Calculated properties

| formula | symmetry | case | functional | result | measured |
|---|---|---|---|---|---|
| tetragonal FeRe2N3 | P4/mmm, tetragonal | - | DFT (r2SCAN) | density 12.27 g/cc; E_coh 5.73 eV per atom; total DOS at the Fermi energy 0.331 per eV per atom | - |
| CrNb6O4 | P4/mmm | double counting: following, bands: pbesol, kelvin: 600 | PBEsol+DMFT at 600 K | smaller of the magnetic-ion shares of the valence and conduction band edge states in DMFT, taken as 0 when no gap exists or a wide band sets it 0.00 % | - |
| orthorhombic K2SnTe3 | Cmce, orthorhombic | - | DFT (r2SCAN) | r2SCAN high-frequency relative permittivity 6.37 | - |
| triclinic Ag3Mn(NO3)F6 | P1, triclinic | - | hybrid DFT (HSE06) | calculated minimum vertical gap between the valence and conduction bands 2.94 eV | - |
| orthorhombic MnSi2 | Cmce, orthorhombic | - | DFT (r2SCAN) | density 4.73 g/cc; decomposition energy (negative if stable) 22 meV/atom; E_coh 4.40 eV per atom; total DOS at the Fermi energy 0.09 per eV per atom | MnSi2 (tetragonal): density = 5.24 g/cm³ |
| hexagonal CoNiPd6Si4 | P-62m, hexagonal | - | DFT (r2SCAN) | net magnetic moment μ 0.00 Bohr magnetons per atom | - |
| orthorhombic LaYTiO5 | Pnma, orthorhombic | - | PET-MAD, harmonic, on a structure that the potential relaxed and DFT didn't | minimum optical mode frequency at Γ from a machine-learning force field (MLFF, imaginary modes negative) 65 cm⁻¹; highest zone-centre mode wavenumber from an ML force field neglecting LO/TO splitting 812 cm⁻¹; phonon ω_min over cell-doubling q (ML potential, < 0 if imaginary) 47 cm⁻¹; largest imaginary phonon frequency from a machine-learning potential (given as negative, 0 if none) 0 cm⁻¹; MLIP maximum phonon frequency 830 cm⁻¹; first moment of the normalised phonon DOS from a machine-learned potential 327 cm⁻¹ | - |
| ZnGaMoO4 | R3m | - | r²SCAN+U | calculated minimum vertical gap between the valence and conduction bands 1.87 eV | - |
| Y2ZrGeSe6 | P21/m | no spin | r²SCAN+rVV10 | density 5.46 g/cc; E_coh 5.05 eV per atom | - |
| KSr2Ni2O6 | P-1 | - | r²SCAN+U | net magnetic moment μ 0.09 Bohr magnetons per atom | - |
| monoclinic In2Si | C2/m, monoclinic | - | DFT (r2SCAN) | volume per atom 25.0 A^3/atom | - |
| hexagonal Ta | P6/mmm, hexagonal | - | DFT (r2SCAN) | volume per atom 18.6 A^3/atom | Ta (P-421m): volume = 18.41 Å³/atom (diffraction) |